Calculated properties

With LDA, we obtain for Al$_3$N$_2$As (I-4m2) a DOS near E$_F$ (about ±0.2 eV) of 0.121 states/eV per atom.

With r²SCAN, we obtain for Li2Ba2PAs (P-6m2) a theoretical E$_g$ (direct) of 1.340 eV.

With EAM (force field), we obtain for B19 TiPt (-1% (001) biaxial strain) a lowest ω$_{opt}$(Γ) (< 0 if imaginary) of 58.46 1/cm.

Calculations on CaSc2SnO6 (R3) with r²SCAN+D3(BJ) yield an E$_f$ of -3.2 eV atom⁻¹.

With PBEsol, we obtain for rhombohedral gallium fluoride an E$_f$ of -2.6 eV atom⁻¹. Experiment gives it a formation enthalpy of -278 kcal/mol, or -3.01 eV/atom (single crystal, 298 K).

Calculations on Pd$_7$Al (Fm-3m) with r²SCAN yield a ρ of 10.89 g/cm³, an average nearest-neighbour interatomic distance of 2.750 angstrom, a unit-cell parameter a of 7.779 angstrom and a mean bond length between the Pd site and its 12 nearest neighbours of 2.750 angstrom.

Calculations on RbK2Ag3Sb2 (R-3m) with DSH yield a theoretical E$_{gap}$ of 2.0 eV.

With r²SCAN, we obtain for Co$_2$Mn$_3$O$_8$ (P6$_3$mc) (remark: not the ground state; doubtful: the cell isn't fully relaxed) an E$_f$ of -1.8 eV atom⁻¹.

Calculations on PdNi$_2$Sn$_4$ (R-3m) (under an applied pressure of 12 GPa) with HSE12 yield an atomic volume of 17 Å^3/atom.

With r²SCAN, we obtain for Ti2CuB2 (Cmmm) a DOS near E$_F$ (about ±0.2 eV) of 0.381 states/eV per atom.

With HSE06, we obtain for ZrPtGa (P63/mmc) a DOS near E$_F$ (about ±0.2 eV) of 0.450 states/eV per atom, an arithmetic mean of the Voigt and Reuss shear moduli of 63.81 GPa, a Young's modulus (Voigt–Reuss–Hill average) of 168.8 GPa, an elastic tensor component C$_{11}$ of 314.2 GPa, an elastic tensor component C$_{12}$ of 129.8 GPa and an elastic tensor component C$_{13}$ of 115.2 GPa.

Calculations on ZnCd$_2$C$_3$N$_6$ (C2/m) with PET-OMat-S (machine-learned potential) yield a bulk modulus of 90 GPa.

Calculations on Sn$_4$STe$_3$ (R-3m) with PET-OMAD-S (machine-learned potential) yield a bulk modulus of 47 GPa.

With DD-r²SCANH, we obtain for HgZnSTe (I2$_1$2$_1$2$_1$) a theoretical E$_g$ (direct) of 1.258 eV.

With PBEsol, we obtain for Li4OBrI (I4mm) a lowest ω$_{opt}$(Γ) (< 0 if imaginary) of 71.96 1/cm, an average high-frequency dielectric constant of 3.894, a Tr(κ$_L$)/3 at room temperature of 1.764 W m⁻¹ K⁻¹, a basal-plane (⊥ c) lattice thermal conductivity at room temperature of 2.202 W m⁻¹ K⁻¹, a lattice thermal conductivity κ$_L$ along c at room temperature of 0.888 W m⁻¹ K⁻¹ and a κ$_l$,avg (300 K, no isotope scattering) of 1.774 W m⁻¹ K⁻¹.

Calculations on CsZnTlF4 (I4mm) (+1% uniaxial strain along [001]) with r²SCAN yield a strain averaged over the two transverse directions of -0.192 %.

With PBEsol+D3(BJ), we obtain for NaH$_2$N (P-42$_1$m) (-1.5% (001) biaxial strain) an atomic volume of 9 Å^3/atom. When unstrained NaH2N (Fddd) is measured, the volume is 11.79 Å³/atom (diffraction).

With PBEsol, we obtain for Ba$_3$NF$_3$ (P2$_1$/m) a bulk modulus of 47 GPa.

With Stillinger-Weber (force field), we obtain for ZnHgSeTe (P3m1) a bulk modulus of 51 GPa.

With TM, we obtain for TiIn (Pmma) a DOS near E$_F$ (about ±0.4 eV) of 1.066 states/eV per atom.

Calculations on ScCuZnAl (F-43m) with r²SCAN (remark: without LO-TO splitting) yield a highest Γ-point phonon frequency of 275 1/cm.

With mTASK, we obtain for MgNiTh2N4 (Pmm2) a DOS near E$_F$ (about ±0.2 eV) of 0.161 states/eV per atom.

With vdW-DF3-opt2, we obtain for La$_4$NiPt$_3$Si$_4$ (C2) (under an applied pressure of 1.5 GPa) a DOS near E$_F$ (about ±0.4 eV) of 0.695 states/eV per atom.

Calculations on BaPd$_2$Au (R-3m) with PBEsol yield an atomic volume of 24 Å^3/atom.